First-principles data

We ran PBEsol on Li6Ag2Sn (space group R-3m) and found that its average volume per atom is 16.1 Å³ per atom.

When KBa2O (space group Cmme) (no spin) is calculated with r2SCAN+rVV10, the average volume per atom is 54.6 Å³ per atom.

When LiFeAs (space group P4/nmm) is calculated with r2SCAN, the average volume per atom is 15.7 Å³ per atom. As measured, it has a volume of 14.94 Å³/atom (100 K, diffraction).

We ran r2SCAN+rVV10 on Tl4PbTe3 (space group I4/mcm) and found that its average volume per atom is 32.5 Å³ per atom. In the lab, it shows a volume of 31.96 Å³/atom (diffraction).

When Y15WPt16P16 (space group Fmm2) (non-spin-polarized) is calculated with r2SCAN, the average volume per atom is 18.7 Å³ per atom.

When MnFe3Al2 (space group Cmmm) is calculated with r2SCAN, the average volume per atom is 12.7 Å³ per atom.

When La24Ti7SbO48 (space group Cm) is calculated with HSE06, the average volume per atom is 16.2 Å³ per atom.

We ran r2SCANh on Hg3BeTe4 (space group P-43m) and found that its average volume per atom is 31.5 Å³ per atom.

We ran HSE06 on Hg2GeS4 (space group I-42m) and found that its average volume per atom is 25.7 Å³ per atom.

When Pb5HfTi4O15 (space group Cm) is calculated with r2SCAN, the average volume per atom is 13.2 Å³ per atom.

We ran r2SCAN+rVV10 on Ag2Te2S (space group C2/m) and found that its average volume per atom is 26.8 Å³ per atom.

We ran revTPSS on MnNi4 (space group I4/m) and found that its average volume per atom is 10.8 Å³ per atom.